When orthorhombic strontium phosphide (SrP6) [Fddd, orthorhombic] (under 4 GPa) is calculated with DFT-PBEsol, the theoretical bandgap is 0.00 eV.
We ran hybrid DFT (HSE06) on monoclinic La4PS2Ti [P2/m, monoclinic] and found that its volume is 27.8 Å^3/atom.
We ran r²SCAN+rVV10 on rock-salt SrO [Fm-3m] and found that its Hill-averaged shear modulus G_H is 61.54 GPa, its isotropic Young's modulus in the Voigt–Reuss–Hill (VRH) scheme is 152.2 GPa, its Poisson's ratio (Voigt–Reuss–Hill average) is 0.237, its polycrystalline longitudinal sound velocity is 5.955 km/s, its speed of sound (shear waves, polycrystal) is 3.497 km/s and its θ_D from the mean sound velocity is 448.0 K. In experiments on SrO (Fm-3m), the shear modulus is 58.7 GPa, the Young's modulus is 146.9 GPa (240 K, Hill average of single-crystal elastic constants), the Poisson's ratio is 0.21 (cubic, polycrystal, 293 K), the longitudinal speed of sound is 5.761 km/s (240 K, Hill average of single-crystal elastic constants), the transverse speed of sound is 3.49 km/s (240 K, Hill average of single-crystal elastic constants) and the Debye temperature is 437.8 K (rock salt, 298 K, from elastic constants, Hill average of single-crystal elastic constants, ultrasonic pulse).
We ran MACE-MPA-0 (machine-learned potential) on TiFeCoIn [F-43m] and found that its Hill-averaged shear modulus G_H is 63.76 GPa, its isotropic Young's modulus in the Voigt–Reuss–Hill (VRH) scheme is 165.4 GPa, its c11 is 189.4 GPa, its c12 is 108.6 GPa, its c44 is 86.62 GPa and its Poisson's ratio (Voigt–Reuss–Hill average) is 0.297.
We ran DFT (r2SCAN) on triclinic ordered AgGaS0.5Se1.5 [P1, triclinic] (P1-type order, 58% pairs of dissimilar atoms) and found that its density ρ is 5.385 g/cm3, its mean nearest-neighbor separation is 2.386 Å, its length of lattice vector a is 7.057 Å, its unit-cell parameter b is 7.144 Å and its lattice parameter c is 8.137 Å.
We ran MACE-MPA-0 (machine-learned potential) on monoclinic CdPbRb4SnZn [Cm, monoclinic] and found that its formation enthalpy is -0.13 eV/atom.
We ran rSCAN on orthorhombic Cs3FH2 [Cmcm, orthorhombic] and found that its directional harmonic mean hole mass ⟨1/m_h*⟩⁻¹ is 0.962 m₀.
When tetragonal aluminum vanadium oxide (AlVO4) [I41/amd, tetragonal] is calculated with DFT-PBEsol, the optical constant n at 193 nm is 1.665, the k at 193 nm is 0.706, the orientationally averaged refractive index in the long-wavelength limit is 2.086 and the n_e − n_o is 0.000.
When tetragonal V-Cr-Rh compound V2CrRh9 [P4/mmm, tetragonal] is calculated with DFT-PBEsol, the net magnetic moment μ is 0.10 Bohr magnetons per atom.
We ran DFT (r2SCAN) on monoclinic zirconium tantalum carbide (ZrTa3C4) [C2/m, monoclinic] (uniaxial [100] strain of +1.6%, laterally clamped) and found that its mean density of states in a window of roughly ±0.2 eV centred on E_F is 0.288 states/eV per atom, its E_strain is 4.953 meV/atom and its applied uniaxial stress (σ > 0 for tension) is 8.721 GPa.
We ran MACE-MPA-0 (machine-learned potential) on HfTaAl [P63/mmc] and found that its formation enthalpy is -0.18 eV/atom.
When CaOF [C2/m] is calculated with DFT (r2SCAN) (remark: doubtful), the directional harmonic mean hole mass ⟨1/m_h*⟩⁻¹ is 7.571 m₀.